Computed values

wurtzite magnesium telluride, -1% biaxial strain in the (0001) plane
functional: PBE0@PBE
theoretical smallest direct gap: 3.838 eV
experiment: unstrained MgTe (β, wurtzite, P63mc): band gap 3.49 eV (direct)

Ge2SSe, 2D sheet
functional: DFT-PBEsol
lowest zone-center optical phonon frequency (negative if imaginary): 74.89 cm^-1

monoclinic SnGeTe2 [Cm]
functional: PW91
theoretical smallest direct gap: 0.238 eV

trigonal Zn2PI [P3m1]
functional: TASK
hole effective mass (harmonic mean over directions): 0.316 mₑ

monoclinic Cd3Bi2S2Cl8 [C2/m]
functional: PBE+D3(BJ)
V/N: 26 Å3/atom

tetragonal GeSi3O8 [P-4m2]
functional: revPBE+D3
CBM effective mass: 1.08 mₑ

3C-carborundum [F-43m], +3% uniaxial strain along [110], other dimensions held
functional: GFN1-xTB (tight binding)
lowest zone-center optical phonon frequency (negative if imaginary): 636.0 cm^-1

delta′-dititanium nitride [I41/amd], -1% biaxial strain in the (001) plane
functional: PET-OMAD-S (machine-learned potential)
V/N: 12 Å3/atom
experiment: unstrained Ti2N (I41/amd): volume 12.58 Å³/atom (diffraction)